r2SCAN+rVV10 run on CsLiBrCl (space group P4/nmm) finished: volume = 29.7 Å³ per atom
r2SCAN+U run on Li2CoTi3(PO4)6 (space group R3) finished: volume = 12.2 Å³ per atom
r2SCAN meta-GGA run on orthorhombic Sr2RhO3 (space group Immm) finished: volume = 15.0 Å³ per atom
r2SCAN meta-GGA run on Sc3SbTe3 (space group I4132) finished: volume = 29.0 Å³ per atom
HSEsol run on orthorhombic Mg2CdSe3 (space group Cmc21) finished: volume = 26.5 Å³ per atom
r2SCAN meta-GGA run on orthorhombic Ti2Pd3 (space group Cmcm) finished: volume = 15.4 Å³ per atom; vs experiment: volume = 15.33 Å³/atom (diffraction)
r2SCAN meta-GGA run on γ-indium(III) selenide (space group P61) finished: volume = 29.9 Å³ per atom; vs experiment: volume = 28.22 Å³/atom (diffraction)
r2SCAN+rVV10 run on orthorhombic BaCaMgBi2 (space group Cmc21) finished: volume = 34.6 Å³ per atom
r2SCAN meta-GGA run on tetragonal Ag2MgSiTe4 (space group I-42m) finished: volume = 31.3 Å³ per atom
r2SCAN+U run on rhombohedral Mn7F16 (space group R-3) finished: volume = 13.6 Å³ per atom
r2SCAN+rVV10 run on rhombohedral Mg4TeS3 (space group R3m) finished: volume = 24.9 Å³ per atom
HSE06 hybrid DFT run on tetragonal MgHgS2 (space group P-4m2) finished: volume = 24.2 Å³ per atom
r2SCAN+rVV10 run on cubic Cd3ZnSe4 (space group P-43m) finished: volume = 26.8 Å³ per atom
r2SCAN meta-GGA run on PbFCl-type zirconium oxysulfide finished: volume = 13.8 Å³ per atom; vs experiment: ZrOS (P213): volume = 15.40 Å³/atom (diffraction)
r2SCAN meta-GGA run on cubic PtZn2Ga (space group F-43m) finished: volume = 14.4 Å³ per atom
r2SCAN+U run on rhombohedral BiMg2FeO6 (space group R3) finished: volume = 11.1 Å³ per atom